| compound | space group | system | measured | functional | remark | theoretical smallest direct gap [eV] |
|---|---|---|---|---|---|---|
| monoclinic PdSeS | P2_1/c | (010) in-plane biaxial strain of -2.4% | unstrained PdSeS (alloy, Pbca): band gap = 0.65 eV | DFT-PBEsol | - | 0.745 |
| trigonal MgBaNa2P2O8 | P-3 | - | - | HSE06@PBE | - | 7.072 |
| Cs2PtCl6 | Fm-3m | - | optical gap = 2.16 eV (powder) | PBE+SOC | - | 1.850 |
| orthorhombic Mn4ZnCdO8 | F222 | - | - | LAK | - | 1.451 |
| Pb2SnSeTe2 | P-3m1 | - | - | HSEsol | - | 0.725 |
| trigonal InBNP | P3m1 | - | - | DFT-HSE06 | - | 0.623 |
| SnSiC2 | R3m | +2.4% biaxial strain in the (0001) plane | - | PBE0@PBE | - | 3.709 |
| GeAsSe | - | sheet, uniaxial strain ε_yy = -1%, y in-plane and ⊥ shortest lattice vector | - | GLLB-SC | - | 3.051 |
| rhombohedral GaInSc2O6 | R3 | (0001) in-plane biaxial strain of -3.6% | - | DFT-PBE | - | 3.481 |
| orthorhombic SnZr2HfO8 | Pmm2 | lattice parameters set to HfZr2TiO8 values | - | DFT-HSE06 | - | 4.196 |
| cubic InAl3N4 | P-43m | lattice parameters set to InGa3N4 values | - | PBE0 | - | 3.803 |
| LiNa2SbI6 | P4/m | on the lattice of LiAg2SbI6 | - | DFT-HSE06 | - | 0.474 |
| orthorhombic perovskite GaYO3 | - | - | - | DFT (LDA) | - | 3.894 |
| trigonal ZrHf4S2Se8 | P-3m1 | - | - | PBE+D3(BJ) | - | 1.097 |
| monoclinic Cd8Se3Te5 | Pm | uniaxially strained by -3.6% along [010] | - | mBJ | - | 1.259 |
| Sn2BiTaO6 | Amm2 | - | - | HSE06@PBE | - | 3.208 |
| rutile MgF2 | P4_2/mnm | - | band gap = 12.2 eV | PBE+U | - | 7.026 |
| Zn2PCl | P3m1 | +3% biaxial strain in the (0001) plane, other dimensions held | - | DFT-HSE06 | - | 0.560 |
| monoclinic SnSi2CO8 | C2 | - | - | DFT-r2SCAN | - | 3.752 |
| orthorhombic Al2AsSbO8 | P222 | lattice parameters set to Al2AsPO8 values | - | HSE06@PBE | - | 4.791 |
| trigonal Mg3H4Se5 | P-3m1 | under an applied pressure of 6 GPa | - | DFT-HSE06 | - | 3.173 |
| CuPt-ordered Ga2PAs | R3m | - | GaP0.5As0.5 (alloy, F-43m): smallest direct gap = 2.04 eV (polycrystal, 1e+17 carriers per cm³, 300 K, electroreflectance) | GW (G0W0@PBEsol) | - | 1.787 |
| T2-MgAl2C2 | P-3m1 | -2.4% biaxial strain in the (11-20) plane, other dimensions held | - | DFT-HSE06 | - | 3.813 |
| SiGe | Pm | +2% biaxial strain in the (001) plane | - | DFT-PBE | - | 0.153 |
| Na6ZnSn2 | C2/m | -1.6% biaxial strain in the (010) plane | - | DFT-r2SCAN | doubtful: the gap is so narrow that the bands may be crossed or inverted | 0.626 |
| rhombohedral InScO3 | R3c | (10-10) in-plane biaxial strain of +0.75% | - | DFT-PBEsol | - | 2.767 |
| W3MoO12 | P4 | -1% biaxial strain in the (001) plane | - | HSE06@PBE | - | 2.347 |
| langasite-type Ba3Ga3Si2NbO14 | - | - | - | HSE06@PBE | - | 5.690 |
| CsCl-type RbI | Pm-3m | (001) in-plane biaxial strain of +2% | unstrained RbI (rock salt, Fm-3m): band gap = 6.3 eV (mostly low-temperature values) | HSE06@PBE | - | 4.525 |
| chalcostibite-type CuSbSe2 | - | biaxially strained by +2.4% in the (010) plane, cell otherwise fixed | - | DFT-PBE | - | 0.575 |
| alpha-SnCsI3 | Pm-3m | +2% strain along [001], no Poisson relaxation | - | DFT-r2SCAN | - | 0.509 |
| orthorhombic SnGePbSiO8 | Imm2 | - | - | DFT-HSE06 | - | 2.214 |